DFT results

When CsRb₂Ag₂GaSeS₃ (No. 14) is calculated with r²SCAN+rVV10, the bulk elastic modulus is 21 GPa.

We ran DFT-r2SCAN on Cu₅Te₄ (No. 99) and found that its bulk elastic modulus is 47 GPa.

We ran DFT-r2SCAN on Cs₂NaFeF₆ (No. 225) and found that its bulk elastic modulus is 43 GPa.

When Cu2AlRhO4 (P-3m1) is calculated with r²SCAN+U, the bulk elastic modulus is 178 GPa.

When Rb₂SnCl₂F₂ (No. 62) is calculated with r²SCAN+rVV10, the bulk elastic modulus is 18 GPa.

We ran r²SCAN+rVV10 on Tl₄BaTe₇ (No. 5) and found that its bulk elastic modulus is 22 GPa.

We ran r²SCAN+U on Co₂V₂O₇ (No. 2) and found that its bulk elastic modulus is 78 GPa.

When Ca₄YScN₄ (No. 156) is calculated with DFT-r2SCAN, the bulk elastic modulus is 59 GPa.

When orthorhombic LaScO3 (Pnma) is calculated with DFT-r2SCAN, the bulk elastic modulus is 167 GPa.

We ran DFT-r2SCAN on Ac₂BeO₄ (No. 14) and found that its bulk elastic modulus is 116 GPa.

We ran DFT-r2SCAN on Ca₂AlSbO₆ (No. 14) and found that its bulk elastic modulus is 183 GPa.

We ran DFT-r2SCAN on hematite (Fe₂O₃) and found that its bulk elastic modulus is 211 GPa. As measured, Fe2O3 (R-3c) has a bulk modulus of 231 GPa (powder, X-ray diffraction under hydrostatic compression below 30 kbar).

When MgVO₂ (No. 166) is calculated with r²SCAN+U, the bulk elastic modulus is 174 GPa.

We ran r²SCAN+rVV10 on MgHf3S6 (I41/amd) and found that its bulk elastic modulus is 73 GPa.

We ran DFT-r2SCAN on L21 Co₂FeSi and found that its bulk elastic modulus is 227 GPa.

We ran r²SCAN+rVV10 on TaOCl2 (C2/m) and found that its bulk elastic modulus is 49 GPa.

We ran DFT-r2SCAN on Li₂GaC₃ (No. 164) and found that its bulk elastic modulus is 80 GPa.

When Sc₄SiTe₃ (No. 13) is calculated with DFT-r2SCAN, the bulk elastic modulus is 67 GPa.

When (H₃O)NO₃ (No. 33) is calculated with r²SCAN+rVV10, the bulk elastic modulus is 18 GPa.

When Co17Al15 (Fm-3m) is calculated with DFT-r2SCAN, the bulk elastic modulus is 184 GPa.

We ran DFT-r2SCAN on Cd₃SiP₂S₂ (No. 115) and found that its bulk elastic modulus is 70 GPa.

When CaBi₂O₄ (No. 2) is calculated with DFT-r2SCAN, the bulk elastic modulus is 30 GPa.

We ran r²SCAN+rVV10 on AuScO₂ (No. 166) and found that its bulk elastic modulus is 155 GPa.

When CaZnO₂ (No. 156) is calculated with DFT-r2SCAN, the bulk elastic modulus is 115 GPa.